| Compound | Space group | measured | Theory | Remark | Result |
|---|---|---|---|---|---|
| tetragonal PbZrY | #129 | - | DFT (r2SCAN) | - | mean Y Bader volume 18.2 Å³; mean Zr Bader volume 22.1 Å³; mean Pb Bader volume 40.4 Å³ |
| monoclinic OsTb₄Cl₄ | #15 | - | hybrid DFT (HSE06) | 4f levels left out | computed bandgap energy 1.2 eV |
| trigonal Ga₂YGe₂ | #164 | - | DFT (r2SCAN) | - | avg. Im ε_inter for λ from 800 to 2500 nm 21 |
| Rb6Ag2O | P63mc | - | DFT (r2SCAN) | - | average Rb Bader charge 0.64 e; average Ag Bader charge -1.14 e; average O Bader charge -1.49 e |
| monoclinic Li₄O₃H₃I | #11 | - | DFT (r2SCAN) | - | computed Eg^dir 4.99 eV; computed electronic band gap Eg with SOC included 4.75 eV |
| La5Ru3Zn2 | I213 | - | DFT (r2SCAN) | - | ε2 at 3 eV excluding the intraband (Drude) term 18; ε2 at 5 eV excluding the intraband (Drude) term 7.5 |
| Ni2PtSi2 | P4/mbm | - | DFT (r2SCAN) | - | ε2 at 3 eV excluding the intraband (Drude) term 13; ε2 at 5 eV excluding the intraband (Drude) term 9.2 |
| monoclinic NiSiAsP₂ | #8 | - | DFT (r2SCAN) | - | Ni 3d contribution to N(EF) in states per eV per Ni atom 0.54; Si 3p contribution to N(EF) in states per eV per Si atom 0.12; As 4s contribution to N(EF) in states per eV per As atom 0.058; As 4p contribution to N(EF) in states per eV per As atom 0.093; P 3p contribution to N(EF) in states per eV per P atom 0.22 |
| orthorhombic Ni₂LaSr₃O₈ | #38 | - | r²SCAN+U | - | closest Ni–O contact distance 1.91 Å; closest La–O contact distance 2.42 Å; closest Sr–O contact distance 2.47 Å |
| Ca2Ir2InGe3 | Cm | - | DFT (r2SCAN) | - | unscreened Drude plasma energy 4.12 eV; lowest principal unscreened plasma frequency 3.25 eV; lowest plasmon energy ħω_pl 15.97 eV; quasi-static Q_LSPR (−ε1/ε2) at 633 nm 0.05; solar energy absorption of an opaque layer 46 %; luminous transmittance of a 10 nm thick film 34 % |
| monoclinic NpCs₅S₆ | #12 | - | r²SCAN+rVV10 | - | mean Cs Bader volume 39.5 Å³; mean Np Bader volume 16.7 Å³; mean S Bader volume 34.8 Å³ |
| Tl2Ba2Ca3Cu4O12 | I4/mmm | - | DFT (r2SCAN) | - | volume 14 A^3/atom |
| monoclinic CoCu₄Ge₂S₇ | #5 | - | DFT (r2SCAN) | - | volume 18 A^3/atom |
| orthorhombic UScCsS₅ | #63 | - | r²SCAN+rVV10 | - | mean Cs Bader volume 34.9 Å³; mean Sc Bader volume 10.2 Å³; mean U Bader volume 18.4 Å³; mean S Bader volume 28.3 Å³ |
| orthorhombic AcBaON | #29 | - | r²SCAN+rVV10 | - | mean Ba Bader volume 28.2 Å³; mean Ac Bader volume 27.1 Å³; mean O Bader volume 19.2 Å³; mean N Bader volume 23.1 Å³ |
| triclinic SnK₂Se₃ | #2 | - | hybrid DFT (HSE06) | - | computed bandgap energy 2.6 eV |
| Sc2Ru5GaB2 | P4/mbm | - | DFT (r2SCAN) | - | ΔHf -0.6 eV atom⁻¹ |
| monoclinic GaCa₂Br | #11 | - | r²SCAN+rVV10 | - | dNN(Ga–Ga) 2.67 Å; closest Ca–Ga contact distance 2.99 Å; closest Ca–Br contact distance 3.12 Å |
| rhombohedral InNi₂Sr | #160 | - | DFT (r2SCAN) | - | mean Sr Bader volume 21.2 Å³; mean Ni Bader volume 18.4 Å³; mean In Bader volume 29.1 Å³ |
| yellow-phase CsSnI3 | Pnma | - | r²SCAN+rVV10 | - | ΔHf -1.1 eV atom⁻¹ |
| monoclinic Li₃MnHP₂O₈ | #4 | - | r²SCAN+U | - | largest spin magnetic moment in an atom-centered sphere 4.26 Bohr magnetons; average spin splitting within 1 eV below the valence band maximum 0.010 eV; average spin splitting in the lowest 1 eV of unoccupied states 0.007 eV; energy difference E_non-AM − EAM between the most stable non-altermagnetic and altermagnetic orders 0.0 meV per magnetic atom |
| hexagonal Ru₁₂Sc₂Si₇ | #174 | - | DFT (r2SCAN) | - | Sc 3d contribution to N(EF) in states per eV per Sc atom 0.56; Ru 4d contribution to N(EF) in states per eV per Ru atom 1.29; Si 3p contribution to N(EF) in states per eV per Si atom 0.21 |
| monoclinic Sn₂ZnNa₄Rb₂ | #12 | - | DFT (r2SCAN) | - | volume 35 A^3/atom |
| cubic PbAuHo | #216 | - | DFT (r2SCAN) | - | D(EF) 0.034 per eV per atom |
| orthorhombic ordered GeSe₀.₅S₀.₅ | #26 | GeSe0.5S0.5 (alloy, Pnma): band gap = 1.38 eV (polarised absorption and photoreflectance) | GW (G0W0 from r²SCAN) | - | computed bandgap energy 1.7 eV |
| orthorhombic BaB₂O₄ | #60 | BaB2O4 (R3c): refractive index = 1.6927 (single crystal, at 404.66 nm, in the basal plane); BaB2O4 (β, R3c): refractive index = 1.62 (single crystal, at 266 nm, along c, 293 K) | r²SCAN shifted to the HSE06 gap | - | index of refraction for a-polarized light (589 nm) 1.67; refractive index at 589 nm for light polarized along b 1.64; c-axis refractive index at 589 nm 1.58 |
| monoclinic NpSc₂Rb₃S₆ | #12 | - | r²SCAN+rVV10 | - | absolute value of the spin moment μS at the Np site (SOC included) 3.42 Bohr magnetons |
| tetragonal Cu₂CaSrO₄ | #139 | - | hybrid DFT (HSE06) | - | computed Eg^dir 2.89 eV |
| cubic Zn₄MnHf | #216 | - | DFT (r2SCAN) | - | unscreened Drude plasma energy 2.24 eV; lowest plasmon energy ħω_pl 12.94 eV; quasi-static Q_LSPR (−ε1/ε2) at 633 nm 0.25; solar energy absorption of an opaque layer 39 %; luminous transmittance of a 10 nm thick film 26 %; avg. Im ε_inter for λ from 800 to 2500 nm 54 |
| monoclinic In₃AuCa | #11 | - | DFT (r2SCAN) | - | electronic density of states N(EF) with SO coupling 0.33 per eV per atom |
| triclinic AuAsTe | #2 | - | r²SCAN+rVV10 | - | C45 1.9 GPa; C46 0.3 GPa; C56 3.0 GPa |
| Sc6Sn2ON | Fm-3m | - | DFT (r2SCAN) | - | Sc 3d contribution to N(EF) in states per eV per Sc atom 1.04; Sn 5s contribution to N(EF) in states per eV per Sn atom 0.015; Sn 5p contribution to N(EF) in states per eV per Sn atom 0.17; O 2p contribution to N(EF) in states per eV per O atom 0.073; N 2p contribution to N(EF) in states per eV per N atom 0.088 |